DFT results

## jacobsite (Fe2MnO4)
PBEsol+U results
remark: on the crystal relaxed again in that, with a U of 3.5 eV on Fe and 3.9 eV on Mn
high-frequency relative permittivity: 6.67

## VNaSi2O6 pyroxene
revPBE+D3 results
remark: in its own antiferromagnetic order
net magnetic moment μ: 0.00 Bohr magnetons per atom

## WZnBa2O6 (Fm-3m)
HSE06+D3 results
calculated direct gap Eg^dir: 4.70 eV

## Ir2S3 (Pbcn)
SCAN results
atomic volume: 15.6 A^3/atom

## Ni2P (P-62m)
r2SCAN results
net magnetic moment μ: 0.00 Bohr magnetons per atom

## Pb2V2O11Se2 (P-1)
r2SCAN+D4 results
calculated direct gap Eg^dir: 2.67 eV

## chalcopyrite ZnGeP2
r2SCAN+rVV10 results
atomic volume: 19.7 A^3/atom
expt.: volume = 20.05 Å³/atom (diffraction)

## CuLaOTe (P4/nmm)
MS2 results
cell length a: 4.146 angstrom
c: 9.247 angstrom
expt.: a = 4.181, c = 9.342 Å (Rietveld refinement of powder diffraction)

## ilmenite-type TiNiO3
BLYP results
remark: without LO-TO splitting
maximum zone-center phonon frequency (no LO-TO splitting): 639 cm⁻¹
expt.: highest zone-centre phonon = 705 cm⁻¹ (powder, Raman spectroscopy)

## spinel-type K2HgC4N4
r2SCAN results
atomic volume: 24.0 A^3/atom
expt.: volume = 23.61 Å³/atom (diffraction)

## Al20V2La (Fd-3m)
LDA results
P-wave velocity: 7.28 km s⁻¹
shear sound velocity: 4.32 km s⁻¹
Debye temp.: 563 K
expt.: Debye temperature = 510 K (calorimetric, approximate value, specific heat)

## VAlTe2O8 (P2_1/c)
rev-vdW-DF2 results
cell length a: 7.891 angstrom
lattice constant b: 4.836 angstrom
c: 17.625 angstrom
angle β between lattice vectors a and c: 113.18 degrees
expt.: a = 7.935 Å (298 K, X-ray diffraction, on the paper's own axes)

## antifluorite SnMg2 (Fm-3m), using the r²SCAN-relaxed structure
r2SCAN with independent particles and r2SCAN's gap, where absorption reaches 1 per μm results
remark: by direct transitions alone, 1.82 eV above the indirect gap
calculated optical energy gap: 2.01 eV
expt.: band gap = 0.33 eV (antifluorite, 0 K)

## In3Ru (P4_2/mnm)
PBE+D3 results
P-wave velocity: 4.41 km s⁻¹
shear sound velocity: 2.51 km s⁻¹
Debye temp.: 293 K
expt.: Debye temperature = 258 K (single crystal, calorimetric, specific heat)

## 2H-SnS2
vdW-DF-cx results
E_f: -0.45 eV/atom
expt.: formation enthalpy = -167 kJ/mol (298 K)

## Cu3SbSe4 (I-42m)
BLYP results
calculated bandgap energy: 0.00 eV
expt.: band gap = 0.31 eV

## Ba(IO3)2·H2O (C2/c)
r2SCAN results
atomic volume: 15.0 A^3/atom
expt.: volume = 14.91 Å³/atom (diffraction)

## ZnBaF4 (Cmc2_1)
r2SCAN0 results
modulus of elasticity in shear (isotropic): 29.2 GPa
isotropic Young's modulus: 76.2 GPa
ν_iso: 0.303
elastic stiffness c11: 145 GPa
elastic stiffness c12: 45.1 GPa
elastic stiffness c13: 70.5 GPa

## alpha-SnS (Pnma)
HSEsol results
E_f: -0.47 eV/atom
expt.: formation enthalpy = -100.42 kJ/mol (298 K)

## Cd12Ge17B8O58 (P-4)
LDA results
cell length a: 14.780 angstrom
c: 4.667 angstrom
expt.: a = 14.928, c = 4.697 Å (293 K, diffraction)

## InZr2C MAX phase
SCAN results
cell length a: 3.360 angstrom
c: 14.964 angstrom
expt.: a = 3.34, c = 14.91 Å (MAX phase)

## shandite Sn2Co3S2
B3LYP results
atomic volume: 17.6 A^3/atom
expt.: volume = 15.54 Å³/atom (diffraction)

## alpha-As2Te3 (C2/m)
PBE results
elastic stiffness c33: 30.0 GPa
elastic stiffness c44: 28.5 GPa
elastic stiffness c66: 4.7 GPa

## CsScSe2O6 (Pnma), using the r²SCAN-relaxed structure
LC-ωPBE results
calculated bandgap energy: 11.38 eV
expt.: optical gap = 5.2 eV (298 K, UV-vis diffuse reflectance)